{"formula": "CoC₂N₂S₂", "sg": "C2/m", "xc": "HISS", "calculated E_g [eV]": 3.63, "experimental value": "band gap 3.2 eV (powder, diffuse reflectance)"}
{"formula": "Mg₂WPt₃", "sg": "P4/mmm", "xc": "DFT (PBEsol)", "calculated E_g [eV]": 0.00}